DFT results

Formula; Symmetry; System; Functional; Remark; Result; measured
cubic CdSe; No. 216; (110)-plane biaxial strain: +2%; DFT (PBEsol); without LO-TO splitting; highest-frequency Γ mode without LO–TO splitting 164 1/cm; unstrained CdSe (zincblende, F-43m): zone-centre TO phonon = 169 cm⁻¹ (300 K)
CdMgSeS; No. 109; -; hybrid DFT (HSE06); -; "Γ-point frequency of the computational cell's topmost phonon branch 265.4 1/cm; MgCdS2–MgCdSe2 mixing energy (I41/amd endmembers as reference) 10.15 meV per atom"; -
Ti2Co; I4/mmm; -; DFT-LDA; -; magnetization M 0.00 μB per atom; -
Au4Pd6YCa; No. 71; -; MS-PBEl; doubtful: the cell and its end members may not have kept one structure; CaPd3Au2–YPd3Au2 mixing energy (P6/mmm endmembers as reference) -2.240 meV per atom; -
GaPt2Hf2Sb; No. 122; -; DFT (PBEsol); doubtful; static εr 20.8; -
SnIn2Pt2; No. 164; -; DFT (r2SCAN); -; average volume per atom 20.5 Å³/atom; -
Al2Se3; Cc; +2% biaxial strain in the (001) plane, other dimensions held; DFT (r2SCAN); -; static εr 8.3; -
CdSr2I6; No. 162; P = 3 GPa; DFT-LDA; without LO-TO splitting; highest-frequency Γ mode without LO–TO splitting 171 1/cm; -
CdPb3Se2Te2; No. 160; -; DFT-LDA; -; electron band mass 0.45 m₀; -
In2La2Se5S; No. 8; -; vdW-DF3-opt2; -; ΔEf -1.19 eV atom⁻¹; -
Sn3AgCa; No. 107; -; PBEsol+U; -; average volume per atom 26.8 Å³/atom; -
TaTi2ZrN4; No. 10; -; SevenNet-0 (machine-learned potential); -; compression modulus 273 GPa; -
2H-SiC; No. 186; -; mBEEF; -; calculated minimum direct band gap 4.621 eV; SiC (3C, F-43m): smallest direct gap = 6.0 eV (298 K)
PtTiSSe3; No. 6; (100)-plane biaxial strain: -0.75%; r²SCAN+D3(BJ); -; average volume per atom 20.8 Å³/atom; -
Al2Zn4TiHf; No. 187; -; DFT (PBEsol); -; "density of states within about 0.2 eV of the Fermi energy 0.682 states/eV per atom; Hill shear modulus 41.09 GPa; Hill-averaged Young's modulus 109.5 GPa; elastic tensor component C11 164.2 GPa; elastic tensor component C12 98.70 GPa; elastic tensor component C13 73.63 GPa"; -
Al3B2Sb5; No. 44; -; DFT (r2SCAN); -; calculated minimum direct band gap 0.597 eV; -
PbZn3SSe3; Pmm2; -; LDA (VWN); -; calculated band gap Eg 0.54 eV; -
Nb2Li4TlKS8; No. 6; -; PBE0; -; average volume per atom 29.3 Å³/atom; -
MnTlSn; I4mm; -; DFT (PBEsol); -; frequency of the lowest Γ-point optical mode (negative values denote imaginary frequencies) 46.72 1/cm; -
SrSF; No. 12; -; DFT-LDA; -; "hole effective mass (harmonic mean over directions) 1.419 m₀; Hill shear modulus 32.93 GPa; Hill-averaged Young's modulus 83.77 GPa; Poisson's ratio from the Hill-averaged bulk and shear moduli 0.272; longitudinal wave velocity of the polycrystalline aggregate 5.012 km s⁻¹"; -
SnPb3SeTe3; No. 123; -; DFT-LDA; without LO-TO splitting; highest-frequency Γ mode without LO–TO splitting 122 1/cm; -
Hf3TiIn; Imm2; +3% uniaxial strain along [100]; DFT (PBEsol); -; "density of states within about 0.2 eV of the Fermi energy 1.022 states/eV per atom; E_strain 2.793 meV per atom; uniaxial stress (tension positive) 1.488 GPa"; -
CsAuC2; P4/mmm; -; PET-OMat-S (machine-learned potential); -; frequency of the lowest Γ-point optical mode (negative values denote imaginary frequencies) -27.88 1/cm; -
VYS4; No. 141; -; DFT (r2SCAN); -; calculated minimum direct band gap 0.960 eV; -
In2Ga2Al3N7; R3m; -; DFT (PBEsol); without LO-TO splitting; highest-frequency Γ mode without LO–TO splitting 818 1/cm; -
Lu2TeSeH2; P-6m2; 1 + 1 superlattice; PET-OMat-S (machine-learned potential); -; "elastic tensor component C44 61.75 GPa; Poisson's ratio from the Hill-averaged bulk and shear moduli 0.195; longitudinal wave velocity of the polycrystalline aggregate 3.966 km s⁻¹; vt (polycrystal) 2.440 km s⁻¹; Debye temperature (elastic) 311.8 K"; -
AgInGa4TeS3Se4; Cm; -; DFT (r2SCAN); -; electron band mass 0.18 m₀; -
PbZnAsSb; No. 9; -; PET-MAD-S 1.6 (machine-learned potential); -; compression modulus 48 GPa; -
Sc2SSe2; No. 12; -; DFT (PBEsol); doubtful; static εr 25.3; -
B1 ZnO; -; -1% [001] uniaxial strain; r²SCAN50; -; "calculated minimum direct band gap 7.871 eV; E_strain 0.574 meV per atom; uniaxial stress (tension positive) -1.986 GPa"; unstrained ZnO (P63mc): band gap = 3.37 eV (powder, 10 K, photoluminescence)
RuLa2Se; No. 123; -; mBEEF; -; density of states within about 0.2 eV of the Fermi energy 0.361 states/eV per atom; -
IrBaCsH6; No. 216; -; DFT (r2SCAN); -; ΔEf -0.58 eV atom⁻¹; -